RbMnSe2O6 in P63mc; PBE+U; largest on-site spin moment 4.180 Bohr magnetons
magnesium sulphide in P6₃mc, #186; DFT-PBEsol; atomic volume 22.5 Å^3/atom [experiment: MgS (Fm-3m): volume = 17.61 Å³/atom (diffraction)]
Mg₂SO in P4/mmm, #123; DFT-PBEsol; atomic volume 13.8 Å^3/atom
CdZn₅Se₆ in P3m1, #156; PET-OMAD-S (machine-learned potential); atomic volume 23.3 Å^3/atom